Computed values

At the LDA level, WNi (Pmm2) (remark: without LO-TO splitting) shows a highest zone-center phonon frequency of 263 cm⁻¹. According to SevenNet-l3i5 (machine-learned potential), NiPtRu2Si8 (R3m) (remark: without LO-TO splitting) has a highest zone-center phonon frequency of 386 cm⁻¹. At the vdW-DF-cx level, TiPbSb2 (R3m) (remark: without LO-TO splitting) shows a highest zone-center phonon frequency of 257 cm⁻¹. According to PBE, Na2PdAs2 (Cmcm) (remark: without LO-TO splitting) has a highest zone-center phonon frequency of 275 cm⁻¹. According to PET-OMat-S (machine-learned potential), WMg4SiO8 (P3m1) (remark: without LO-TO splitting) has a highest zone-center phonon frequency of 860 cm⁻¹. At the PET-OMAD-S+D3(BJ) (machine-learned potential) level, Cu3AgBr4 (P-43m) (remark: without LO-TO splitting) shows a highest zone-center phonon frequency of 188 cm⁻¹. At the r2SCAN level, MoSi2-type Hf2Cu (I4/mmm) (-1.6% biaxial strain in the (001) plane) (remark: doubtful: differences from other cells or methods may come from unequal k-meshes, smearings or other settings; without LO-TO splitting) shows a highest zone-center phonon frequency of 162 cm⁻¹. At the r2SCAN level, a nanosheet of thorium tritelluride (ThTe3) (remark: without LO-TO splitting) shows a highest zone-center phonon frequency of 195 cm⁻¹. According to PBE, a nanosheet of Bi2SeTe2 (remark: without LO-TO splitting) has a highest zone-center phonon frequency of 154 cm⁻¹. According to r²SCAN+D3(BJ), Li2AuAs (Fm-3m) (remark: without LO-TO splitting) has a highest zone-center phonon frequency of 362 cm⁻¹. At the r²SCAN+rVV10 level, trigonal tellurium (ε_biax = -2.25% in the (0001) plane) (remark: without LO-TO splitting) shows a highest zone-center phonon frequency of 133 cm⁻¹. Measurements on unstrained Te (P3121) find a highest zone-centre phonon of 141.2 cm⁻¹ (powder, Raman). According to PBE+D3, ordered InP0.5As0.5 (P-4m2) (ε_biax = +2.4% in the (001) plane) (remark: without LO-TO splitting) has a highest zone-center phonon frequency of 286 cm⁻¹. According to PBEsol, marcasite-type ruthenium diphosphide (ε_biax = +3% in the (100) plane) (remark: without LO-TO splitting) has a highest zone-center phonon frequency of 482 cm⁻¹. According to PBE, zirconium(IV) oxide (ZrO2) (Pbcn) (with the lattice vectors of TiO2) (remark: without LO-TO splitting) has a highest zone-center phonon frequency of 827 cm⁻¹. As measured, unstrained ZrO2 (monoclinic, P21/c) has a highest zone-centre phonon of 753 cm⁻¹ (powder, Raman spectroscopy). According to bond-order (force field), Cd3SeTe2 (P3m1) (remark: without LO-TO splitting) has a highest zone-center phonon frequency of 211 cm⁻¹. At the PBE level, rutile magnesium difluoride (ε_biax = -0.8% in the (001) plane) (remark: without LO-TO splitting) shows a highest zone-center phonon frequency of 503 cm⁻¹. When unstrained MgF2 (rutile, P42/mnm) is measured, the highest zone-centre phonon is 511.2 cm⁻¹ (single crystal, 300 K, Raman spectroscopy). At the PBEsol level, orthorhombic tridymite (silicon(IV) oxide) (C2221) ([010] axis strained uniaxially by +1.5%) (remark: without LO-TO splitting) shows a highest zone-center phonon frequency of 1238 cm⁻¹. Experiment gives unstrained SiO2 (P42/mnm) a highest zone-centre phonon of 966.2 cm⁻¹ (Raman). According to PET-OMat-S (machine-learned potential), V3AlC2 (P63/mmc) (remark: without LO-TO splitting) has a highest zone-center phonon frequency of 720 cm⁻¹. At the MACE-MPA-0 (machine-learned potential) level, VTiSr2Te6 (P-3m1) (remark: without LO-TO splitting) shows a highest zone-center phonon frequency of 210 cm⁻¹. According to PET-OMAD-S (machine-learned potential), Ga3Nb (I4/mmm) (remark: without LO-TO splitting) has a highest zone-center phonon frequency of 236 cm⁻¹. At the PBEsol level, Pb2RbCsI6 (P4/mmm) (remark: without LO-TO splitting) shows a highest zone-center phonon frequency of 119 cm⁻¹. At the MACE-MPA-0 (machine-learned potential) level, Ta2ZrGe2Si4 (C2) (remark: without LO-TO splitting) shows a highest zone-center phonon frequency of 344 cm⁻¹. According to PBEsol, anduoite (ruthenium diarsenide) (under biaxial strain of +2.4% in the (001) plane, other dimensions fixed) (remark: without LO-TO splitting) has a highest zone-center phonon frequency of 280 cm⁻¹. At the PBEsol level, ZnPbSSe (P4/mmm) (remark: without LO-TO splitting) shows a highest zone-center phonon frequency of 184 cm⁻¹.